Calculated properties

When the gas-phase reaction Al(CH3)2F → Al(CH2)F + CH4 is calculated with CCSD(T)//PBE0-D3(BJ) (remark: the same calculation in ωB97M-V missed its lab check on main-group barriers), the activation enthalpy ΔH‡ at 298 K, one step is 339.1 kJ mol⁻¹. When the reaction Al(NMe2)3* → Al vacancy + Al(NMe2)3(g) at a top Al atom (originally bonded to 2 O and 2 F) on amorphous-phase Al2O3, θ(F) = 7.2 nm⁻² (1.11 nm² cell) is calculated with RPBE//r2SCAN+rVV10 (remark: not checked against measurements; a state may be metastable; one patch of a glass that a learned potential made; the surface is metastable, as it has a lower form), the ΔE_des of the etch product is 0.72 eV. We ran LC-ωPBE-D3(BJ)/SMD//B3LYP-D4 with no outer waters on the aqueous conversion of [MoO3Cl2(H2O)]²⁻ (distorted octahedral, singlet) to [MoO3Cl2]²⁻ (trigonal bipyramidal, singlet) (balanced by liquid water) (remark: not checked against measurements) and found that its standard free energy change ΔG° at 25 °C is -9.2 kJ mol⁻¹. We ran RPBE on rescaled rev-vdW-DF2 geometries on the Si-terminated TaSi2(10-12) slab with Pt substituted at one Si site 4.2 Å below the surface (remark: the same calculation in rev-vdW-DF2 missed its lab check on pure metals) and found that its substitution energy E_sub (Pt on the Si site, elemental solid reference states) is 0.87 eV. We ran r2SCAN ΔSCF on r2SCAN+rVV10 geometries on a C atom (bonded to 2 H and 2 C; the higher in binding energy of 2 such) of intact adsorbed BuSH on dried amorphous SiO2, with strained, exposed Si and 1.4 free OH per nm² (coverage 0.69 per nm²) (remark: not checked against measurements; one small patch, and a learned potential made the glass; the surface is metastable, as it has a lower form) and found that its core-level C 1s binding-energy shift (relative to C bonded to 2 H and 2 C in gaseous BuSH, 1.52 and 1.53 Å from its heavy neighbours) is 0.56 eV, its initial-state part of the C 1s shift (relative to C bonded to 2 H and 2 C in gaseous BuSH, 1.52 and 1.53 Å from its heavy neighbours) is 1.33 eV and its final-state (screening) part of the C 1s shift (relative to C bonded to 2 H and 2 C in gaseous BuSH, 1.52 and 1.53 Å from its heavy neighbours) is -0.77 eV. When monoclinic Ga2O3 (β phase, C2/m) with a substitutional Si density of 6.3×10²⁰/cm³ (1.67% of the Ga lattice sites) (periodic array of neutral dopants, site beside 4 O, at the undoped r2SCAN lattice, no spin-orbit coupling) is calculated with r2SCAN meta-GGA (remark: not checked against measurements), the number of free electrons per dopant atom is 1. When a Cl atom (in Cl5W; bonded to W) of reacted WCl6 (split into Cl5W (on Rh) and Cl (on Rh)) on pristine Rh(111) (coverage 1.01 per nm²) is calculated with RPBE ΔSCF on r2SCAN+rVV10 geometries (remark: its lab check passed, but had no case like this; other products may be lower; a charge-transfer final state, so the main line may lie higher), the Cl 2p3/2 binding energy (referenced to the Fermi level, calibrated to one measured line) is 197.74 eV. We ran one-shot HSE06 on r2SCAN+rVV10 orbitals and geometries on a free-standing (100) film of 8 cation layers cut from tetragonal (P42/nmc) HfO2 (indexed on a 3.6 × 3.6 × 5.2 Å cell, 2×1 cell, bare) (remark: not checked against measurements; the film left that phase as it relaxed, and what it became depends on the search) and found that its slab energy in excess of the bulk crystal divided by the total area of both surfaces is 1.175 J/m2 and its relative energy ΔE referenced to monoclinic P21/c bulk is 492.6 meV per cation. When the vaporization of solid Mn2(CO)10 to Mn2(CO)10(g) (molecular crystal, space group C2/c, 2 formula units per primitive cell) is calculated with rev-vdW-DF2 (remark: this method missed its lab check on differences between like compounds), the zero-point contribution to ΔH_sub is -3.9 kJ mol⁻¹. When polar orthorhombic (Pca21) HfO2 with Ca on 3.12% of the cation sites and compensating vacancies on 1.56% of the O sites ((001) film at 0% biaxial strain, one quasi-random Hf31CaO63 cell, uniform polarization reversal with the polar and spacer layers swapping roles) is calculated with r2SCAN+rVV10 (remark: the band's highest image may be no saddle), the transition-state cell volume normalized per cation site is 33.27 Å^3 and the calculated E_gap (at the transition state) is 4.53 eV. We ran transition-state theory on r2SCAN+rVV10 on the reaction Hf(NO3)4 → HfN4O12* (with its ring open) at a full inhibitor layer of acetic acid (bound by AcOH → C2H3O2* + ½ H2; 6.7 per nm²), less one molecule per cell, on bare Cu(111) surface (1.48 nm² cell, gas at 10 Pa) (remark: not checked against measurements; the inhibitors move aside, over an unknown barrier; the top may be a constrained point on the way into the layer; with estimated vibrations) and found that its Arrhenius activation energy for reaction from the adsorbed state (250 °C) is 0.07 eV, its log10 of the frequency factor for reaction of the adsorbed molecule in s⁻¹ at 250 °C is 13.0, its log10 of the first-order rate constant for reaction of the adsorbed species, in s⁻¹, at 250 °C is 12.3, its log10(k_−1/s⁻¹) for the reverse step at 250 °C is -2.2 and its lg of the reactive collision probability at the surface at 250 °C is 0.0. When the gas-phase oxidative addition Rh(acac) + SiH4 → RhH(SiH3)(acac) (acac: acetylacetonate) is calculated with ωB97X-D3(BJ) (remark: a ground state's spin is unsure), the Rh partial charge in the first reactant (Hirshfeld scheme) is 0.36 e. When a shorted capacitor of tetragonal (P4mm) BaTiO3 (001) between Pt(001) electrodes (17 cation planes thick, ending in TiO2, at -2% biaxial strain, fcc Pt strained to fit the film, abrupt single-domain model) is calculated with r2SCAN+rVV10 (remark: not checked against measurements; sensitive to the k-mesh; carriers spilled into the film in r2SCAN+rVV10, so barriers and fields reflect a pinned band edge, not the interface), the electric field across the film thickness (negative when opposing the polarisation) is -2.3 MV/cm. When the gas-phase ion-pair formation e⁻ + AlPhCl → AlPh⁺ + Cl⁻ + e⁻ is calculated with r2SCAN-D4//ωB97X-D3(BJ) (remark: not checked against measurements), the thermochemical reaction threshold ΔE(0 K) is 7.69 eV. We ran r2SCAN-D4//ωB97X-D3(BJ) on the gas-phase ion-pair formation e⁻ + Mg(OH)(OEt) → Mg(OH)⁻ + OEt⁺ (rearranged) + e⁻ (remark: not checked against measurements) and found that its thermochemical reaction threshold ΔE(0 K) is 9.18 eV. We ran HSE06 on r2SCAN geometries on an H atom (neighbours Ga at 1.58 Å (which has 3 O); nearest O at 2.62 and 2.75 Å) at an O vacancy holding one H (charge +1; as H on metal; the missing O was bonded to 2 Ga and 1 Zn; nearest metals Ga at 1.8 Å, Zn at 2.2 Å, Ga at 2.8 Å, Ga at 3.1 Å and Ga at 3.3 Å) in amorphous Ga-Zn oxide (Ga:Zn = 2:1) (remark: such values missed their lab check, which had only other elements; a learned potential made the glass) and found that its ²H quadrupole coupling constant C_Q is 0.072 MHz and its quadrupolar asymmetry parameter ηQ is 0.05. When ZrRhGa (P-62m) is measured, a = 7.214, c = 3.367 Å (X-ray diffraction). When hexagonal ZrRhGa (P-62m) is calculated with r2SCAN meta-GGA, the lattice parameter a is 7.195 angstrom and the cell parameter along the c axis is 3.396 angstrom. We ran r2SCAN meta-GGA on O vacancy with added N near the amorphous HfO2/amorphous In2O3 interface (1.3 Å into the amorphous In2O3 from interface 1) (remark: one site in one model; a nearby site is lower; a lower state of another sort isn't counted; a lower structure may be missing; includes a wider rearrangement of the stack; an unsure charge correction; not checked against measurements) and found that its passivation energy with respect to molecular N2 for EF at midgap of amorphous In2O3 (exothermic < 0) is 0.34 eV and its defect passivation energy using NH3 precursor, 3/2 H2 released, mid-gap Fermi level of amorphous In2O3 (negative = energy released) is 1.33 eV. We ran HSE06 on r2SCAN geometries on the metal atom (of those within 4 Å) whose 1s level changes most at an O vacancy (charge +2) in amorphous In-Ga-Zn-O (In:Ga:Zn = 5:1:3) (remark: such values missed their lab check, which had only other elements; a learned potential made the glass; some sites aren't minima in HSE06; some sites include a lasting rearrangement of the glass) and found that its mean absolute ¹¹⁵In NQCC (C_Q) for 10 sites occupied by In is 295 MHz, its ¹¹⁵In quadrupole coupling e²qQ/h (C_Q), smallest magnitude among 10 sites occupied by In is 132 MHz, its ¹¹⁵In nuclear quadrupole coupling constant C_Q (absolute value, maximum over 10 indium sites) is 394 MHz and its SD (1σ) of abs(C_Q) for ¹¹⁵In over 10 In sites is 78 MHz. We ran vdW-DF2 on S(ads) on H-precovered Ru(0001) (fcc-site H, θ_H = 1 ML) (coverage 0.99 per nm²) and found that its length of the shortest adsorbate-to-surface S-Ru bond is 2.37 angstrom. When the gas-phase ligand exchange Ir(acac)(CO)2 + SiH3N(CH3)2 → Ir(N(CH3)2)(CO)2 + SiH3OC(CH3)(CHC(CH3)(O)) (acac: acetylacetonate) is calculated with transition-state theory with Eckart tunneling on PBE0-D3(BJ)//ωB97X-D3(BJ) (remark: not checked against measurements; a far lower saddle may exist), the log₁₀ of the second-order rate constant (cm³ molecule⁻¹ s⁻¹) in the infinite-pressure limit at 100 °C is -27.5, the log₁₀ of the second-order rate constant (cm³ molecule⁻¹ s⁻¹) in the infinite-pressure limit at 200 °C is -25.0, the log₁₀ of the second-order rate constant (cm³ molecule⁻¹ s⁻¹) in the infinite-pressure limit at 300 °C is -23.4 and the log₁₀ of the second-order rate constant (cm³ molecule⁻¹ s⁻¹) in the infinite-pressure limit at 400 °C is -22.3. When the point defect Sc_{i} in Si (net spin 1 μB at charge +2 and 2 μB at charge +1) is calculated with r2SCAN meta-GGA (remark: the spin is unsure; from an extrapolated curve; such barriers missed their lab check, and real ones can be far lower), the classical electron trapping barrier from configuration-coordinate potential energy curves, defect charge +2 before capture is 1.27 eV and the hole capture barrier Eb (classical, CCD, initial charge state q = +1) is 0.23 eV. When dissociative ionization of gaseous Pt(PF3)2 to Pt(PF3)⁺ + PF3 + 2e⁻ by electron impact is calculated with r2SCAN-D4//ωB97X-D3(BJ) (remark: not checked against measurements), the thermochemical reaction threshold ΔE(0 K) is 10.86 eV. We ran rev-vdW-DF2//r2SCAN+rVV10 on the etch step CH3F(g) → CH3 (on 1 O) + F (on 2 Zn) (CH3F breaking its C-F bond) on bare wz-ZnO(10-10) slab (1.34 nm² cell) (remark: not checked against measurements) and found that its activation energy from the adsorbed state is 1.66 eV, its relative TS energy (separated reactants = 0) is 1.18 eV and its reverse barrier height is 2.55 eV. We ran RPBE//rev-vdW-DF2 on an adlayer of atomic N on Ni/Si-terminated NiSi(111) (1.16 nm² cell) (remark: not checked against measurements; the surface itself rearranges; at best metastable in rev-vdW-DF2; lies above a mixture of thinner and denser layers in rev-vdW-DF2; may be far too high, as forms that rebuild the surface were set aside) and found that its mean formation energy per adsorbate at 13.0 per nm², against N2(g) is -0.01 eV. When the aqueous cleavage of the Si-O bond of Si(OH)F2-OSiH3 (a cluster model of SiO2) by H2F3⁻ (3 further explicit waters, etchant at 1 mol/L, associative path) is calculated with ωB97M-V/C-PCM//B3LYP-D4 (remark: this method missed its lab check; the change with temperature is unreliable), the log10 of the pseudo-first-order Eyring rate constant per bond in s⁻¹ at 80 °C and 1 mol/L etchant is 6.6. We ran ωB97M(2)//PBE0-D3(BJ) on the gas-phase reaction ZrCp(NMe2)3 → ZrCpH(NMe2)2 + MeN=CH2 (remark: not checked against measurements) and found that its ΔH‡_298K for a single step is 184.4 kJ mol⁻¹. When a coherently strained Rh film on bare TiC(100) is calculated with r2SCAN+rVV10, the biaxial misfit strain relative to the film's own fcc (100) plane (tensile positive) is 14.1 % and the biaxial misfit strain relative to bcc (100) at equal atomic volume (tensile positive) is 1.6 %. When the point defect P_{i} in GaP (charge +1, atom: P with 2 P at 2.19 Å and 1 Ga at 2.22 Å, part of the defect) is calculated with r2SCAN ΔSCF (remark: such values missed their lab check, which had only other elements), the ΔEB(P 2p) relative to the perfect crystal is 0.69 eV, the initial-state contribution to the P 2p core-level shift relative to the perfect crystal is 0.59 eV and the core-hole screening component of the phosphorus 2p XPS chemical shift vs. the defect-free crystal is 0.10 eV. We ran rev-vdW-DF2 on CH2NH adsorbed on Ir(111) (remark: this method missed its lab check on binding energies) and found that its free energy of adsorption with harmonic vibrational contributions at 200 °C and 10 Pa is -0.52 eV, its free energy of adsorption with harmonic vibrational contributions at 300 °C and 10 Pa is -0.24 eV and its free energy of adsorption with harmonic vibrational contributions at 400 °C and 10 Pa is 0.04 eV. We ran ωB97X-D3(BJ) on gaseous Mg(iPr)Cl⁻ (doublet, anion of: chloro(isopropyl)magnesium) and found that its stockholder (Hirshfeld) charge on Mg is 0.02 e, its sum of Hirshfeld atomic charges over the isopropyl group is -0.52 e, its stockholder (Hirshfeld) charge on Cl is -0.50 e, its Hirshfeld atomic spin population of magnesium is 0.82, its Hirshfeld spin population on the isopropyl ligand is 0.14 and its Hirshfeld atomic spin population of chlorine is 0.04. When the net reaction Mo(CO)6(g) + 2SiHCl3(g) + 2H2(g) = MoSi2(s) + 6CO(g) + 6HCl(g) is calculated with ωB97M(2) with measured sublimation enthalpies and rev-vdW-DF2's formation energy of the solid (remark: the same calculation in ωB97M-V missed its lab check), the reaction enthalpy at 298 K is 6.03 eV.